[r2SCAN + SOC] MnPd4Ag3 in I4/mmm: magnetic polarization J (spin only) = 0.44 T
[r2SCAN + SOC] Co7Pt in Fm-3m: magnetic polarization J (spin only) = 1.73 T
[r2SCAN + SOC] LaCo in R-3m: magnetic polarization J (spin only) = 0.46 T
[r2SCAN + SOC] VCrMnIr in F-43m: magnetic polarization J (spin only) = 0.63 T
[r2SCAN + SOC] full-Heusler Rh2HfIn: magnetic polarization J (spin only) = 0.09 T
[r2SCAN + SOC] Co12In4C3 in P4/mmm: magnetic polarization J (spin only) = 0.13 T
[r2SCAN + SOC] TaFe2Ru in F-43m: magnetic polarization J (spin only) = 1.05 T
[r2SCAN + SOC] VCrZn4 in F-43m: magnetic polarization J (spin only) = 0.11 T
[r2SCAN + SOC] MnNi3Zn2 in P4/mmm: magnetic polarization J (spin only) = 0.85 T
[r2SCAN + SOC] Mn2CoAl in P4mm: magnetic polarization J (spin only) = 0.38 T [measured: Mn2CoAl (F-43m): net moment = 0.482 μB/atom (on a polycrystal)]
[r2SCAN + SOC] Heusler Co2FeIn: magnetic polarization J (spin only) = 1.21 T
[r2SCAN + SOC] Fe2Pd3Cu3 in Immm: magnetic polarization J (spin only) = 0.73 T
[r2SCAN + SOC] LaFe2Ga in Pmma: magnetic polarization J (spin only) = 0.66 T
[r2SCAN + SOC] Zr6Co23 in Fm-3m: magnetic polarization J (spin only) = 1.02 T
[r2SCAN + SOC] Mn5FeCo4 in P4/mmm: magnetic polarization J (spin only) = 1.78 T
[r2SCAN + SOC] TaFe4Ga in F-43m: magnetic polarization J (spin only) = 1.16 T